As measured, InSe (layered, R3m) has an electron affinity of 4.45 eV (few layers). When a sheet of InSe [R3m] (1 layer) is calculated with r2SCAN+rVV10, the electron affinity is 4.23 eV. When tetragonal Ga6NaK3 [#107] is calculated with PBE (remark: doubtful: it includes the strain energy of another functional's geometry), the energy of mixing from K2Ga3 and Na2Ga3 in the I4/mmm structure is 5.148 meV/atom. We ran PBE+D3 on a (010)-oriented orthorhombic Al2InLu2As surface [#38] (6.3 Å slab) and found that its density of states within about 0.2 eV of the Fermi level is 0.500 states/eV per atom. We ran PBE on hexagonal TiSiC2 [#186] and found that its bulk modulus is 179 GPa. When monoclinic SrBaC4N4S4 [#5] is calculated with SCAN, the hole mass (harmonic mean over directions) is 1.969 m_e. When a neutral antimony-on-gallium antisite defect in trigonal Al2GaAs2Sb [#156] (24-atom supercell, referenced to the pure elements) is calculated with PET-OMat-S (machine-learned potential), the formation energy is 1.74 eV. We ran PBEsol on a neutral silicon vacancy in hexagonal Al2LaBaSi2 [#191] (supercell size: 36 atoms) and found that its density of states within about 0.4 eV of the Fermi level is 0.545 states/eV per atom. When trigonal Al2NP [#156] is calculated with LDA (remark: doubtful: it includes the strain energy of another functional's geometry), the formation energy is -0.89 eV per atom.